Calculated properties

Si–O bond cleavage by H3PO4 in the low-k organosilicate cluster model Si(CH3)2(OH)-OSi(OH)3 in aqueous solution, direct mechanism with no adduct intermediate, 3 additional explicit waters, etchant concentration 1 mol/L | ωB97M-V/C-PCM//B3LYP-D4 (remark: this method missed its lab check; a structure keeps a stray imaginary mode) | Gibbs energy of the reactant complex relative to the separated reactants (25 °C) 1.0 kJ/mol
bare Si(001)-2×1, band of the Sn-H stretch of SnH3 bonded to Si (the higher in wavenumber of 2 such; one mode per cell) at the reacting site after the step SnH4(g) → SnH3* + H* (at the two atoms of one dimer (bare Si and bare Si)), lateral cell size 2.4 nm² | rev-vdW-DF2 (remark: the product may have lower forms) | harmonic wavenumber 1832 cm-1
unsupported (111) nanosheet comprising 5 cationic layers of m-HfO2 (P21/c), O → 2 F substitution, 1 per 49 Å² on each side | LDA on r2SCAN+rVV10 geometries (remark: not checked against measurements) | surface energy (mean of both faces, relative to the crystal and free HF and H2O at 0 K) 0.8 J/m² | energy relative to the bulk monoclinic (P21/c) phase and free HF and H2O at 0 K 254.5 meV per cation | energy change from the bare film (per O replaced by 2 F, taking up HF and giving off H2O, negative if favorable) -2.441 eV | magnitude of the difference between its faces' vacuum levels 0.00 eV
amorphous InGaZnO4 (cooled at 3 K/ps), Ga atom (bonded to 4 O; 2.89 Å from the defect) at an O vacancy holding one H (charge -1; as H on metal; the missing O was bonded to 3 In; nearest metals In at 1.6 Å, In at 2.1 Å, In at 2.2 Å, Ga at 2.9 Å and Ga at 3.5 Å) | HSE06 on r2SCAN geometries (remark: such values missed their lab check; a learned potential made the glass; metals trap two of the electrons, and in HSE06 such forms are almost never as stable as charge +1) | quadrupole coupling C_Q of ⁷¹Ga 10.3 MHz
gaseous TeMe(NiPr2) | PBE0-D3(BJ) | Te-C distance (centre to ligand) 2.135 Å | Te-N distance (centre to ligand) 2.018 Å | intrinsic atomic orbital charge on the central Te 0.43 e | Bader charge on the central Te 0.67 e
amorphous Si3N4 with 4.3 NH2 and 4.3 NH per 100 Å² of surface, reaction C6H5S* + H2O → PhSH + OH* at a full inhibitor layer of benzenethiol (bound by PhSH + NH2* → C6H5S* + NH3; 3.4 per nm²), lateral cell area: 1.16 nm² | ωB97M-V//r2SCAN+rVV10 (remark: r2SCAN+rVV10 missed its lab check on layers' densities and losses; its edge-sharing tetrahedra may be unusually reactive; one patch of a glass that a learned potential made; the slab has a lower form) | activation barrier (from the adsorbed state) 1.25 eV | transition-state energy (relative to the separated reactants) 1.00 eV | reaction energy (from the separated reactants to the adsorbed products) -0.64 eV | reaction energy (from the separated reactants to the separated products) 0.05 eV | desorption energy of the gaseous product 0.70 eV
wurtzite GaN, Fe_Ga center, orientation-averaged, defect charge +1, spin moment 4 μ_B, neglecting scattering by free electrons and holes | PBEsol (partly with r2SCAN force constants) + T-matrix and Boltzmann transport (remark: the same calculation in r2SCAN missed its lab check on dopants that give free carriers; the defect's scattering is probably a little low; leaves out scattering by the defect's spin or reorientation; from a small supercell, whose images affect the defect strongly; sensitive to a small gap between the defect's levels) | lattice thermal conductivity at 300 K (1e17 defects/cm³) 224 W/(m K) | lattice thermal conductivity at 300 K (1e18 defects/cm³) 221 W/(m K) | lattice thermal conductivity at 300 K (1e19 defects/cm³) 198 W/(m K) | lattice thermal conductivity at 300 K (1e20 defects/cm³) 111 W/(m K) | lattice thermal conductivity at 300 K (1e21 defects/cm³) 35.5 W/(m K)
hexagonal molybdenum carbide (MoC) (P-6m2, #187), vacancy-mediated Al diffusion, on the C sublattice, in a pair with one C vacancy | optB86b-vdW on r2SCAN geometries (remark: the same calculation in r2SCAN missed its lab check; an upper bound) | activation energy of diffusion at a fixed vacancy concentration 1.93 eV
Mo (110), bare, reaction Hf(NEtMe)4 → Hf(NEtMe)3* + NEtMe* (Hf(NEtMe)4 = tetrakis(ethylmethylamido)hafnium), lateral cell area: 1.12 nm² | r2SCAN+rVV10 (remark: not checked against measurements) | reaction energy (from the separated reactants to the adsorbed products, with the surface annealed) -3.55 eV
rearranged form of α-cristobalite SiO2(101) with NH2, after replacing 2.5 NH2 per nm² by Cl, lateral cell area of 1.63 nm² | r2SCAN+rVV10 (remark: the surface is metastable, as it has a lower form) | mean Bader charge before the modification (surface Si bonded to 1 Cl of the added atoms) 3.33 e | mean Bader charge after the modification (surface Si bonded to 1 Cl of the added atoms) 3.30 e | mean length of the intact back bonds to O before the modification (surface Si bonded to 1 Cl of the added atoms) 1.622 Å | mean length of the intact back bonds to O after the modification (surface Si bonded to 1 Cl of the added atoms) 1.608 Å
bare Ru(0001), reaction C5H7O2* + H2O → Hacac + OH* at a full inhibitor layer of acetylacetone (enol) (bound by Hacac → C5H7O2* + ½ H2; 2.5 per nm²), 1.57 nm² cell | r2SCAN+rVV10 (remark: this method missed its lab check on layers' densities and losses; a higher saddle may lie on the way) | activation barrier (from the adsorbed state) 0.85 eV | transition-state energy (relative to the separated reactants) 0.20 eV
4H-SiC (P63mc), interstitial B, net spin 0 μB at charge +3 and 1 μB at charge +2, in a metastable form at charge +2 | HISS + one-dimensional multiphonon theory with HSE06 coupling (remark: one vibration describes it poorly; the repulsion is overstated; such values missed their lab check badly, and real capture can be far faster) | direct multiphonon capture cross-section at 300 K (hole capture at charge +2) 3.5e-22 cm²
hexagonal Zr (P6_3/mmc, #194), Si_Zr center | RPBE on r2SCAN geometries (remark: not checked against measurements) | solution energy (against bulk Si) -0.88 eV
the reaction cyclo[CH2CH2CH2CH2CHCH]* → cyclo[CH2CH2CH2CHCHCH]* + H* on Ir(111) | RPBE//rev-vdW-DF2 (remark: the reactant is unbound in this method, so this means little) | activation barrier from the adsorbed reactant 0.50 eV
single Se vacancy in a freestanding 1T-HfSe2 monolayer | rev-vdW-DF2 | most stable charge with Fermi level in mid gap 1 e
L12 Al3Zr (Pm-3m) | DFT (r2SCAN) | lattice constant a 4.086 Å [lab value: a = 4.08 Å]
amorphous organosilicate dielectric (SiCOH) with a CH2 bridge fraction of 0.25 (model composition Si32C16O48H32), one H2 molecule, lowest-energy solute site in one amorphous cell, centred 2.55 Å from the nearest atom of the solute-free host, minimum solute–host separation r(H–H) = 2.56 Å | r2SCAN+rVV10 (remark: not checked against measurements; the glass is a bond-switching model) | solution energy (from the free gas, negative if bound) -0.12 eV | zero-point correction to the solution energy 0.06 eV
Ni/Si-terminated NiSi(111) with adsorbed PH3 | optB88-vdW//rev-vdW-DF2 (remark: the same calculation in rev-vdW-DF2 missed its lab check) | adsorption energy (negative if bound) -0.78 eV
amorphous Ga2O3, O atom (bonded to 3 Ga; 3.07 Å from the defect) at interstitial H (charge -1; as a hydroxyl; nearest metals Ga at 2.5 Å, Ga at 2.6 Å, Ga at 2.6 Å, Ga at 2.7 Å and Ga at 3.0 Å) | LAK on r2SCAN geometries (remark: such values missed their lab check; a learned potential made the glass; metals trap two of the electrons, and in HSE06 such forms are almost never as stable as charge +1) | quadrupole coupling C_Q of ¹⁷O 4.92 MHz
an extra Mg atom in amorphous MgAl2O4, charge +2, mean over cells | DFT (r2SCAN) (remark: not checked against measurements; a learned potential made the glass) | barrier to migrate 10 Å from its lowest site 1.93 eV
amorphous In-Ga mixed oxide with a molar In-to-Ga ratio of 1:5, O atom (bonded to 1 In and 2 Ga; 3.93 Å from the defect) at interstitial H (charge +1; as a hydroxyl; nearest metals Ga at 2.4 Å, Ga at 2.5 Å, In at 2.7 Å, Ga at 2.8 Å and Ga at 3.0 Å) | DFT (r2SCAN) (remark: not checked against measurements; a learned potential made the glass; without the cell's charged background, about 0.2 eV higher per unit of positive charge; with the core hole its sign may differ) | initial-state O 1s binding-energy shift (relative to its element's mean in the defect-free film) -0.25 eV | initial-state O 1s binding-energy shift (relative to the same atom without the defect) 0.03 eV
nitrided SiO2 on Si(001), Si atom (bonded to 1 O at 1.64 Å, 1 F at 1.66 Å and 2 Si at 2.33 Å; bonded to the added F; 1.3 Å into the Si from the interface) at a regular Si-Si bond with added F (charge +1; 1.2 Å into the Si from the interface) in a stack | hybrid DFT (HSE06) (remark: one small model of the interface) | intrinsic-atomic-orbital (IAO) charge of Si (ground state) 1.06 e
cubic Ge (Fd-3m, #227), H interstitial at the perfect screw (0°) dislocation, Burgers vector 1/2⟨110⟩, line along ⟨110⟩, core structure: glide set, reconstructed with a double period, one defect per 16.1 Å of line | DFT (r2SCAN) | distance from H to its nearest atom (in the bulk, charge +1) 1.66 Å | Löwdin charge of H (in the bulk, charge +1) -0.07 e
tetragonal titanium aluminum nitride (TiAlN2) (I4_1/amd, #141), one F atom captured by the N monovacancy | PBEsol on rescaled r2SCAN geometries (remark: not checked against measurements) | log10 of the vacancies per host atom needed to trap half of the F (100 °C) -74.9 | log10 of the vacancies per host atom needed to trap half of the F (400 °C) -41.6 | log10 of the vacancies per host atom needed to trap half of the F (800 °C) -26.2
halite-type AlN with scandium replacing 50% of the host cations, fully relaxed, single Al24Sc24N48 SQS | HSE06 on r2SCAN+rVV10 geometries (remark: the same calculation in r2SCAN+rVV10 missed its lab check) | energy relative to the wurtzite phase 10.5 meV per formula unit
amorphous indium gallium zinc oxide with an atomic ratio of In:Ga:Zn = 1:1:4, O atom (bonded to 3 Zn; to 1 In and 3 Zn without the defect; 1.59 Å from the defect) at interstitial H (charge -1; as a hydroxyl; nearest metals In at 2.5 Å, Zn at 2.7 Å, Zn at 2.7 Å, Zn at 2.7 Å and Zn at 2.7 Å) | LAK on r2SCAN geometries (remark: such values missed their lab check; a learned potential made the glass; metals trap two of the electrons, and in HSE06 such forms are almost never as stable as charge +1; includes a lasting rearrangement of the glass) | quadrupole coupling C_Q of ¹⁷O 2.70 MHz
the gas-phase dissociative ionization e⁻ + SiF(OMe)2 → Si(OMe)2⁺ + F + 2 e⁻ | r2SCAN-D4//ωB97X-D3(BJ) (remark: not checked against measurements) | thermochemical threshold energy at 0 K 13.05 eV
Al(CH3)2Cl* dissociation to Al(CH3)Cl* and CH3* on the Al-terminated θ-CuAl2(001) surface at a precoverage of 6.8 CH3 nm⁻², simulation cell of 1.46 nm² in the surface plane | optB88-vdW//rev-vdW-DF2 (remark: the same calculation in rev-vdW-DF2 missed its lab check on clean surfaces' barriers; the surface itself rearranges; the layer rearranges into a higher form than its reference, and a lower one may exist; it binds differently on the clean surface) | energy of the transition state less that on the clean surface, both relative to the gas 1.73 eV
amorphous SiO2 sandwiched between TiN(001) electrodes with 1.7 additional O atoms/nm², model's 39 N atoms bonded to six Ti in the electrode in a stack | PBEsol on r2SCAN geometries (remark: atoms' shifts narrowly missed their lab check; one small model of the interface) | mean initial-state N 1s binding-energy shift (relative to the mean line inside the electrode) 0.03 eV | lowest initial-state N 1s binding-energy shift (relative to the mean line inside the electrode) -0.12 eV | highest initial-state N 1s binding-energy shift (relative to the mean line inside the electrode) 0.18 eV